At the PBE+D3(BJ) level, ReSTe (space group R3m, rhombohedral) shows a crystallographic density D<sub>x</sub> of 9.540 g/cc, an average nearest-neighbor distance of 2.499 Å, an a of 3.230 Å, a c of 19.99 Å and a ⟨d⟩ from the Re site to its 6 NNs of 2.572 Å.

According to GGA-PBEsol, PbSn<sub>4</sub>Se<sub>5</sub> (lead tin selenide) (space group I4/mmm, tetragonal) has an a of 4.226 Å, a c of 29.90 Å, a crystallographic density D<sub>x</sub> of 6.697 g/cc, an average nearest-neighbor distance of 2.964 Å, a minimum first-shell distance around Sn of 2.949 Å and a maximum distance from Sn to its first-shell neighbors of 3.005 Å.

In the lab, CdSe (P63mc) shows a volume of 28.05 Å³/atom (diffraction). According to PBE+D4, CdSe (cadmium selenide) (space group Fm-3m, cubic) (orthorhombic Pmmn starting cell) has a volume of 23.0 Å³/atom.

At the revTPSS level, HfNbC2 (space group P4/mmm) shows a volume of 11.7 Å³/atom.

At the GGA-PBEsol level, a 2D sheet of Ge<sub>2</sub>Bi<sub>2</sub>S<sub>5</sub> shows an ionization potential (IP) of 5.75 eV.

At the CHGNet 0.3.0 (machine-learned potential) level, ScGaAl<sub>2</sub>O<sub>6</sub> (scandium gallium aluminum oxide) (space group R3, rhombohedral) (under biaxial strain of +4.5% in the (0001) plane, other dimensions fixed) shows a lowest ω<sub>opt</sub>(Γ) (< 0 if imaginary) of 104.0 cm-1.

At the SevenNet-l3i5 (machine-learned potential) level, Ti<sub>3</sub>AlN (titanium aluminum nitride) (space group Pm-3m, cubic) (uniaxially strained by +1% along [110]) shows a volume of 14.1 Å³/atom.

In the lab, unstrained Si2N2O (Cmc21) shows a volume of 11.82 Å³/atom (diffraction). According to r²SCAN, sinoite (Si<sub>2</sub>N<sub>2</sub>O) (-3% (010) biaxial strain) has a volume of 11.3 Å³/atom.

According to SevenNet-0+D3(BJ) (machine-learned potential), In<sub>8</sub>TeS<sub>3</sub>Se<sub>4</sub> (space group P3m1, trigonal) (uniaxially strained by -1% along [1-100]) has a volume of 28.8 Å³/atom.

According to HSE06@PBE, MgHgZnTe<sub>3</sub> (magnesium mercury zinc telluride) (space group Cm, monoclinic) has a theoretical band gap E<sub>g</sub> of 1.57 eV.

According to SevenNet-0 (machine-learned potential), HfTaC<sub>2</sub> (hafnium tantalum carbide) (space group P2/m, monoclinic) (uniaxially strained by +1.2% along [100]) has a volume of 11.9 Å³/atom.

At the WC level, cotunnite-type SrH2 (space group Pnma) (-3.6% biaxial strain in the (001) plane) shows an electron band mass of 0.53 mₑ.

At the GGA-PBE level, ScAl<sub>2</sub>N<sub>3</sub> (scandium aluminum nitride) (space group P3m1, trigonal) (+2% (0001) biaxial strain) shows a volume of 12.3 Å³/atom.

According to MS2, ScAl2P3 (space group P-6m2) (remark: doubtful: it includes the strain energy of another functional's geometry) has a ΔE<sub>f</sub> of -0.75 eV atom⁻¹.

At the AM05 level, BaCaF<sub>4</sub> (barium calcium fluoride) (space group R-3m, rhombohedral) (+2% (0001) biaxial strain) shows a theoretical lowest direct bandgap of 6.529 eV.

According to GGA-PBEsol, the Nb-Ru-Ir-Co compound NbRuIrCo (space group Pmmm, orthorhombic) has a K<sub>0</sub> of 301 GPa.